DFT results

Calculations on AlScIn₂N₄ (Cm) with GGA-PBE yield a transverse speed of sound in a polycrystal of 3.377 km/s and an elastic Debye temperature of 464.3 K.
Calculations on FeTiCl₆ (R3) with DFT-LDA yield a volume of 20.6 Å³ per atom.
Calculations on Hg₂Zn₅SeTe₆ (Imm2) (fixed Cd₅Hg₂SeTe₆ cell) with r²SCAN yield a mean distance to the nearest neighbour of 2.754 Å and a mean distance from the Zn site to its 4 nearest neighbours of 2.766 Å.
With GGA-PBEsol, we obtain for SrBaNI (R3m) a shear modulus (Hill average) of 21.95 GPa, a Young's modulus (Hill average) of 56.20 GPa, an elastic constant C11 of 72.55 GPa, an elastic constant C12 of 28.46 GPa and an elastic constant C13 of 25.06 GPa.
With MACE-MPA-0 (machine-learned potential), we obtain for Cu₂Co₃Ru (Pmmm) (remark: without LO-TO splitting) a highest zone-center phonon of 242 cm⁻¹.
Calculations on pyrochlore Ti₂La₂O₇ (Fd-3m) with MACE-MPA-0 (machine-learned potential) yield a volume of 13.1 Å³ per atom. Experimentally, Ti2La2O7 (P21) has a volume of 12.65 Å³/atom (diffraction).
Calculations on Ni₃Co₃Mg₂C₂ (P4mm) with DFT-LDA (remark: doubtful: it includes the strain energy of another functional's geometry) yield a formation energy of -0.17 eV per atom.
Calculations on Pb3ZnO4 (P4/mmm) with DFT-LDA yield a volume of 16.1 Å³ per atom.